Calculated properties

compound	symmetry	system	theory	remark	result	experiment
Bi6MoO12	R-3, No. 148	temperature: 300	Boltzmann equation in the hybrid HSE06	-	mean width of the phonons, as a share of their frequency, at 300 K by the Boltzmann equation in HSE06 12.10 %	-
PtGe2	Pnnm, No. 58	(110) facet	DFT-r2SCAN	-	surface energy 1.0 J/m2	-
GdSnTe	P4/nmm	-	r2SCAN+rVV10	-	volume 28 Å³/atom	-
CrMnB3	Cmcm	-	DFT-r2SCAN	-	volume 8 Å³/atom	-
Ho2Co12Si7	P-6, No. 174	-	DFT-r2SCAN	4f moments left out	largest atomic moment 1.19 μB; magnetisation 0.00 T; size of the spin polarisation at Fermi level 0.00 %; lead of parallel spins over the best other order -6 meV per magnetic atom	-
BiGaO3	Pcca	-	DFT-r2SCAN	-	lattice thermal conductivity along a at 300 K by the Boltzmann equation in r2SCAN 4.02 W/(m K); lattice thermal conductivity along b at 300 K by the Boltzmann equation in r2SCAN 3.14 W/(m K); lattice thermal conductivity along c at 300 K by the Boltzmann equation in r2SCAN 1.89 W/(m K); free path beyond which half of the heat is carried at 300 K by the Boltzmann equation in r2SCAN 14.3 nm; mean lattice thermal conductivity with one isotope of each element at 300 K by the Boltzmann equation in r2SCAN 3.03 W/(m K); share of the heat-carrying phonons' scattering that is by four-phonon collisions at 300 K by the Boltzmann equation in r2SCAN 11.5 %	-
BaS2	C2/c, No. 15	-	rev-vdW-DF2	-	volume 29 Å³/atom	volume 29.04 Å³/atom (diffraction)
Au2Sb3	P63/mmc, No. 194	-	r2SCAN+D4	-	density 10.50 g/cm³; energy above competing phases 35 meV/atom; states at Fermi level 0.42 per eV per atom	-
AuCrO4	P-1, No. 2	temperature: 300, grain: 50, mass of: Au, mass: 52.0	Boltzmann equation in r2SCAN+U, with Au's mass set to 52	without scattering by spins	lattice thermal conductivity along b at 300 K by the Boltzmann equation in r2SCAN+U, with one element's mass changed 12.31 W/(m K); lattice thermal conductivity along c at 300 K by the Boltzmann equation in r2SCAN+U, with one element's mass changed 10.66 W/(m K); mean lattice thermal conductivity in grains of 50 nm at 300 K by the Boltzmann equation in r2SCAN+U, with one element's mass changed 6.17 W/(m K)	-
kochkarite (PbBi4Te7)	P-3m1	-	r2SCAN+rVV10	-	lattice thermal conductivity along a at 300 K by the Boltzmann equation in r2SCAN 1.54 W/(m K); lattice thermal conductivity along b at 300 K by the Boltzmann equation in r2SCAN 1.54 W/(m K); lattice thermal conductivity along c at 300 K by the Boltzmann equation in r2SCAN 0.53 W/(m K); free path beyond which half of the heat is carried at 300 K by the Boltzmann equation in r2SCAN 19.7 nm; mean lattice thermal conductivity with one isotope of each element at 300 K by the Boltzmann equation in r2SCAN 1.21 W/(m K); share of the heat-carrying phonons' scattering that is by four-phonon collisions at 300 K by the Boltzmann equation in r2SCAN 8.8 %	thermal conductivity 1.71 W/(m K) (in the basal plane, 295 K, less the electrons' part, phonon part of the measured thermal conductivity), thermal conductivity 0.52 W/(m K) (along c, 295 K, less the electrons' part, phonon part of the measured thermal conductivity)
In2S	R-3m, No. 166	-	r2SCAN+rVV10	-	energy of formation -0.4 eV/atom	-
kambaldaite (NaNi4(CO3)3(OH)3·3H2O)	-	-	HSE06, on the structure from r2SCAN+U, of the electrons alone, at long wavelengths	-	birefringence 0.035; refractive index 1.665	refractive index 1.69 (kambaldaite, at 589 nm, along c)
Tl3Mn2F7	I4/mmm, No. 139	-	DFT-r2SCAN	-	highest vibration at Γ, without the longitudinal shift 384 cm⁻¹; share of the strongest infrared line in the strength of all 23 %; strength of the strongest infrared line 763 km/mol per formula unit; strength per volume of all the infrared lines 16.37 km/mol per Å³	-
NiCu2Zn	P4/mmm, No. 123	-	r2SCAN, quasi-harmonic to first order	-	mean linear thermal expansion at 300 K by r2SCAN 13.9 10⁻⁶/K; mean linear thermal expansion from 300 to 1000 K by r2SCAN 14.7 10⁻⁶/K; mean Grüneisen parameter at 300 K by r2SCAN 2.01; thermal pressure coefficient at 300 K by r2SCAN 6.79 MPa/K	-
Mg2Ga2Te2S3	P-3m1, No. 164	-	strained cells' stresses (r2SCAN+rVV10)	-	longitudinal modulus, as AMSET was given it 67 GPa	-
Sc6SbS5	C2/m	-	the Boltzmann equation for a metal (r2SCAN, scaled by Ziman's formula, with PBEsol's spin-orbit correction)	-	phonon-limited resistivity at 77 K by Ziman's formula in r2SCAN, with any correction for spin-orbit coupling 9.13 μΩ cm	-
CaMg4Cu2	P42/mnm, No. 136	-	anisotropic Eliashberg theory in r2SCAN	-	superconducting temperature by anisotropic Eliashberg theory in r2SCAN, with any correction for spin-orbit coupling 0.0 K	-
Li2HgSiSe4	I-42m, No. 121	-	strained cells' stresses (r2SCAN)	-	longitudinal modulus, as AMSET was given it 60 GPa	-
Cu2SiTe2Se	Cmc21, No. 36	-	DFT-r2SCAN	-	shear modulus 29 GPa; Young's modulus 74 GPa	-
Co3Ni13	Im-3m, No. 229	-	r2SCAN+rVV10	-	net moment 0.9 μB/atom	-
BaAg2GeS4	I-42m	(001) surface	DFT-r2SCAN	may be polar	surface energy 0.7 J/m2	-
trigonal LiNbO3	-	-	DFT-r2SCAN	-	energy of formation -2.8 eV/atom	formation enthalpy -1338 kJ/mol
NbFe4Al8	I4/mmm, No. 139	-	DFT-r2SCAN	-	bulk modulus 132 GPa	-
Mg2ZnTe3	Cc, No. 9	-	r2SCAN+rVV10	-	lattice thermal conductivity along a at 300 K by the Boltzmann equation in r2SCAN 10.43 W/(m K); lattice thermal conductivity along b at 300 K by the Boltzmann equation in r2SCAN 9.45 W/(m K); lattice thermal conductivity along c at 300 K by the Boltzmann equation in r2SCAN 10.33 W/(m K); free path beyond which half of the heat is carried at 300 K by the Boltzmann equation in r2SCAN 253.8 nm; mean lattice thermal conductivity with one isotope of each element at 300 K by the Boltzmann equation in r2SCAN 10.26 W/(m K); share of the heat-carrying phonons' scattering that is by four-phonon collisions at 300 K by the Boltzmann equation in r2SCAN 17.9 %	-